Q: What does SCAN+rVV10 give for CuAl2-type Sn2Fe?
A: The magnetization M is 0.64 Bohr magnetons per atom.

Q: What does GGA-PBEsol give for orthorhombic Mn4V3Ti (space group Pmmm)?
A: The magnetization M is 0.05 Bohr magnetons per atom.

Task: estimate the r2SCAN meta-GGA result for rhombohedral RuBiF6 (space group R-3).
Answer: magnetization M 0.12 Bohr magnetons per atom

Task: estimate the BEEF-vdW result for monoclinic Ni4PtFe (space group C2/m) (+3.6% shear strain between [001] and [010]).
Answer: magnetization M 0.94 Bohr magnetons per atom

Task: estimate the OFR2 result for tetragonal RuCa2LiO6 (space group I4/m) (+1.6% uniaxial strain along [110]).
Answer: magnetization M 0.10 Bohr magnetons per atom

Q: What does GGA-PBEsol give for orthorhombic Fe2CdO4 (space group Imma)?
A: The magnetization M is 0.01 Bohr magnetons per atom.

Q: What does SOGGA give for orthorhombic Fe14MnSi (space group Cmmm) (+1.5% uniaxial strain along [100])?
A: The magnetization M is 1.84 Bohr magnetons per atom.

Q: What does revTPSS give for hexagonal BiAlRu3Y (space group P-6m2)?
A: The magnetization M is 0.12 Bohr magnetons per atom.

Q: What does DFT-LDA give for D022 VPt3 (space group I4/mmm) (-3% uniaxial strain along [001])?
A: The magnetization M is 0.06 Bohr magnetons per atom.
Experiment gives unstrained VPt3 (I4/mmm) a saturation moment per atom of 0.025 μB (4.2 K, high-field magnetization to 150 kOe).

Q: What does PBEsol+U give for monoclinic NiAgF4 (space group P2_1/c) (spins up-up-down-down)?
A: The magnetization M is 0.00 Bohr magnetons per atom.

Q: What does SCAN give for cubic GaCoPdHf (space group F-43m)?
A: The magnetization M is 0.46 Bohr magnetons per atom.

Task: estimate the GGA-PBEsol result for monoclinic VKSe2O8 (space group C2/m).
Answer: magnetization M 0.17 Bohr magnetons per atom

Task: estimate the r2SCAN meta-GGA result for monoclinic FeCsI2Br (space group C2/m) (spins parallel).
Answer: magnetization M 0.80 Bohr magnetons per atom

Q: What does r2SCAN meta-GGA give for Fe3Al5 (space group Cmmm)?
A: The magnetization M is 0.60 Bohr magnetons per atom.

Q: What does HSE06 hybrid DFT give for monoclinic MoCuO4 (space group C2/c)?
A: The magnetization M is 0.17 Bohr magnetons per atom.

Q: What does PBEsol+SOC give for tetragonal RuCo3Y2Ge4 (space group P-4m2) (remark: doubtful)?
A: The magnetization M is 0.08 Bohr magnetons per atom.

Q: What does r2SCAN meta-GGA give for tetragonal NiSr3N2O (space group P4/mmm) (-0.75% biaxial strain in the (001) plane)?
A: The magnetization M is 0.00 Bohr magnetons per atom.

Q: What does BEEF-vdW give for orthorhombic Ni2Sr3O5 (space group Cmmm)?
A: The magnetization M is 0.04 Bohr magnetons per atom.

Task: estimate the mTASK result for trigonal Eu2H3I (space group P-3m1).
Answer: magnetization M 2.33 Bohr magnetons per atom

Q: What does MGGAC give for HfVSe2Te2 (space group P3m1)?
A: The magnetization M is 0.20 Bohr magnetons per atom.

Task: estimate the r2SCAN meta-GGA result for rhombohedral Al4PtCoRh2 (space group R-3m) (+2% biaxial strain in the (0001) plane, other dimensions held).
Answer: magnetization M 0.21 Bohr magnetons per atom

Q: What does r2SCAN meta-GGA give for rhombohedral MoAsF6 (space group R-3)?
A: The magnetization M is 0.38 Bohr magnetons per atom.

Task: estimate the HSE06 hybrid DFT result for tetragonal NiPt5 (space group P4/mmm) (spins alternating (001) planes) (remark: doubtful).
Answer: magnetization M 0.34 Bohr magnetons per atom

Q: What does TASK give for Co3Ni3GeSi5 (space group Pmm2)?
A: The magnetization M is 0.13 Bohr magnetons per atom.

Task: estimate the PBEsol+U result for monoclinic HoNaO2 (space group C2/m) (P2/m order with 50% unlike pairs).
Answer: magnetization M 1.00 Bohr magnetons per atom

Q: What does WC give for orthorhombic Cu3CaO4 (space group Cmmm) (-0.5% uniaxial strain along [010])?
A: The magnetization M is 0.00 Bohr magnetons per atom.

Task: estimate the rSCAN result for rhombohedral OsCsBr6 (space group R-3m).
Answer: magnetization M 0.38 Bohr magnetons per atom

Task: estimate the r2SCAN meta-GGA result for trigonal ReLi2Cl6 (space group P-31m) (on the lattice of Li2ReBr6).
Answer: magnetization M 0.33 Bohr magnetons per atom

Task: estimate the GGA-PBEsol result for tetragonal In3WMn4 (space group P4/mmm).
Answer: magnetization M 0.88 Bohr magnetons per atom

Q: What does LAK give for trigonal MoPbF6 (space group P312) (+1.5% uniaxial strain along [0001])?
A: The magnetization M is 0.25 Bohr magnetons per atom.

Q: What does r2SCAN meta-GGA give for tetragonal Ni9CoSn2 (space group P4/mmm)?
A: The magnetization M is 0.42 Bohr magnetons per atom.

Task: estimate the GGA-PBEsol result for rhombohedral NiCrF6 (space group R-3) (-1% biaxial strain in the (0001) plane).
Answer: magnetization M 0.00 Bohr magnetons per atom